DFT results

Crystal & Symmetry & Case & Functional & V/N [Å³ per atom] & experiment \\
\hline
TaWMo$_4$RhIr & Pmm2, orthorhombic & - & DFT (r2SCAN) & 15.6 & - \\
NiCu & Pm$\bar{3}$m, cubic & - & EAM (force field) & 12.1 & - \\
CoNi$_2$In$_3$ & P$\bar{3}$m1, trigonal & - & PET-OMat-S (machine-learned potential) & 15.5 & - \\
BaSr$_4$Ca$_4$ & I4/mmm, tetragonal & - & HSE12s & 52.5 & - \\
Ca$_3$GeO$_5$ & P$\bar{4}$3m, cubic & (001)-plane biaxial strain: -1% & DFT (PBEsol) & 14.1 & - \\
Ba$_2$ScFeO$_6$ & Fm$\bar{3}$m, cubic & - & SevenNet-l3i5 (machine-learned potential) & 13.6 & - \\
LaZrNi$_2$Ge$_2$ & P$\bar{3}$m1, trigonal & - & DFT (PBEsol) & 17.9 & - \\
L12 TiCo3 & Pm-3m & +1.5% biaxial strain in the (110) plane & DFT (PBEsol) & 11.5 & unstrained TiCo3 (Pm-3m): volume = 11.38 Å³/atom (diffraction) \\
La$_3$Ni$_4$Ga$_2$ & C2/m, monoclinic & (100)-plane biaxial strain: -0.8% & DFT (PBEsol) & 18.8 & unstrained La3Ni4Ga2 (C2/m): volume = 19.89 Å³/atom (diffraction) \\
InGaS$_3$ & P6$_1$, hexagonal & 3 GPa & DFT (r2SCAN) & 22.2 & - \\
Ru$_3$Ni$_3$GeSi$_5$ & P4mm, tetragonal & - & PET-OMat-S (machine-learned potential) & 12.8 & - \\
C$_{10}$H$_4$F$_2$O$_2$S & Pnma, orthorhombic & - & r2SCAN+D3(BJ) & 11.1 & volume = 11.22 Å³/atom (120 K, diffraction) \\
PtCoNi & P3m1 & - & DFT (PBEsol) & 12.3 & - \\
Nb$_5$W$_4$ & I4/mmm, tetragonal & (001)-plane biaxial strain: -1.5% & DFT (PBEsol) & 16.3 & - \\
n-decane (C$_{10}$H$_{22}$) & - & 2 GPa & HSE06+D3 & 6.5 & C10H22 (P-1) at ambient pressure: volume = 7.93 Å³/atom (150 K, diffraction) \\
TaNbNi & P4/nmm & - & SevenNet-l3i5 (machine-learned potential) & 15.9 & - \\
TiSnTaS$_6$ & R3, rhombohedral & - & r2SCAN+D3(BJ) & 21.2 & - \\
Sr$_2$AgBi & P4/mmm, tetragonal & P4/mmm (form 2) before relaxation & PET-OMAD-S (machine-learned potential) & 31.1 & - \\
La$_2$O$_2$Cl$_5$ & Cmmm, orthorhombic & - & LDA+U & 46.7 & - \\
BaLuAgS$_3$ & Cmcm, orthorhombic & (001)-plane biaxial strain: +1% & MACE-MPA-0+D3(BJ) (machine-learned potential) & 23.2 & - \\
SiPb & I$\bar{4}$m2, tetragonal & - & SCAN & 23.8 & - \\
MgMn5Se6 & P-62m & - & vdW-DF-cx & 24.0 & - \\
Pt4Ni5 & I4/m & - & DFT (r2SCAN) & 13.1 & - \\
Mg3HfTi2Ag6 & Cmmm & +1% uniaxial strain along [100] & DFT (PBEsol) & 17.6 & - \\